Simulation summary

| crystal | symmetry | case | functional | remark | calculated band gap [eV] | expt. |
|---|---|---|---|---|---|---|
| AgKLi2Nb2O12Ta2 | R3 | - | HSE06@PBE | - | 4.4 | - |
| D019 Fe3Ge | - | (0001) slab, 8.3 Å film | DFT (LDA) | - | 0.0 | - |
| ordered Mg0.5Zn0.5SiO3 | R3 | - | GW (G0W0 from PBE) | - | 6.7 | - |
| ordered Sn0.5Ge0.5O2 | Cmmm | (010) slab, 13.3 Å film | PBE+D3 | - | 0.6 | - |
| LiGaO2 (lithium gallium oxide) | I41/amd | (001) slab, 6.4 Å film | DFT-HSE06 | - | 3.0 | bulk LiGaO2 (Pna21): band gap = 5.6 eV (powder, optical band gap) |
| AsEuISr | R3m | (11-20) slab, 4.5 Å film | DFT-HSE06 | - | 1.7 | - |
| monoclinic GaInO3 | - | - | DFT-PBE | - | 1.7 | band gap = 3.3 eV (β-Ga2O3 type, approximate) |
| rutile germania | - | - | DFT-HSE06 | - | 3.1 | optical gap = 5.35 eV (rutile, direct-allowed transition) |
| TaN (tantalum mononitride) | - | (11-20) surface slab, about 9 Å thick, with W for the outermost Ta | DFT-PBE | - | 0.0 | - |
| ordered Sn0.5Ge0.5S1.25Se0.75 | - | 2D sheet | DFT-HSE06 | - | 1.1 | - |
| rock salt indium(III) nitride | - | - | rev-vdW-DF2 | doubtful: the gap is so narrow that the bands may be crossed or inverted | 0.0 | InN (phase not stated): band gap = 0.7 eV (typical value) |
| AsGa2InP2 | Cm | (010) slab, 4.0 Å film | vdW-DF | - | 1.9 | - |
| ferroelectric LiNbO3 | R3c | - | GW (G0W0 from PBE) | - | 5.0 | band gap = 3.88 eV (UV absorption edge) |
| BiGeSbTe4 | R3m | - | DFT-HSE06 | - | 0.8 | BiGeSbTe4 (trigonal, R-3m): band gap = 0.2 eV |
| AsLi6O8P | Pm | - | r²SCAN0 | - | 7.7 | - |
| ordered Si0.5Sn0.5 | F-43m | (110) slab, 4.3 Å film, hydrogen-capped | HSE06@PBE | - | 2.6 | - |
| CSi6Sn5 | Cm | - | DFT-PBEsol | - | 0.0 | - |
| ordered AlP0.25As0.5Sb0.25 | R3m | (11-20) slab, 10.2 Å film | AM05 | - | 0.5 | - |
| ordered Zr0.5Ti0.5O2 | Pmn21 | (100) slab, 3.9 Å film | DFT-HSE06 | - | 5.9 | bulk Zr0.5Ti0.5O2 (alloy, Pbcn): band gap = 3.65 eV (diffuse reflectance at room temperature) |
| iridarsenite (iridium diarsenide) | - | - | HSE06@PBE | - | 1.3 | optical gap = 1.0 eV (arsenopyrite type, powder, 298 K, approximate value, diffuse reflectance) |
| low cristobalite (silicon dioxide) | - | - | HSE06@PBE | - | 7.4 | SiO2 (phase not stated): band gap = 9.0 eV (300 K) |
| NbAs2 | C2/m | (100) surface, 16.4 Å film | DFT-PBE | - | 0.0 | bulk NbAs2 (C2/m): band gap = 0 eV (a metal, no gap) |
| 2H-aluminium phosphide | - | (10-10) slab, 13.4 Å film | HSE06@PBE | - | 2.5 | bulk AlP (zincblende, F-43m): band gap = 2.43 eV (300 K, indirect) |
| ordered Cd0.5Zn0.5S | R3m | (11-20) slab, 3.9 Å film | DFT-HSE06 | - | 3.5 | - |
| ordered PtSe0.25S1.75 | P3m1 | 2D sheet, 1 layer | PBE+D3(BJ) | - | 1.7 | - |
| diamond-cubic germanium | Fd-3m | (111) slab, 10.0 Å film, hydrogen-capped | DFT (LDA) | - | 0.7 | - |
| GeSiO4 | Pmn21 | - | PBE0@PBE | - | 5.6 | - |
| FeNi2Pt | P4/mmm | - | BLYP | - | 0.0 | - |
| LiGaCl4 (lithium tetrachlorogallate) | C2/m | 2D sheet, 2 layers | HSE06@PBE | - | 4.6 | - |
| GeHfTe4 | Cmc21 | (110) slab, 3.8 Å film | GLLB-SC | - | 2.2 | bulk GeHfTe4 (Cmc21): band gap = 0.6 eV (UV-vis-NIR absorption) |
| HfS8Sn3 | - | 2D sheet | DFT-HSE06 | - | 1.7 | - |
| WMoO6 | Pm | sheet, 1 layer | PBE0@PBE | - | 3.4 | - |